cryolite-type Na3YCl6 (P21/c): calculated and measured properties

Volume: calculated: PBE 26.3 Å³/atom | expt.: 25.23 Å³/atom (293 K, diffraction)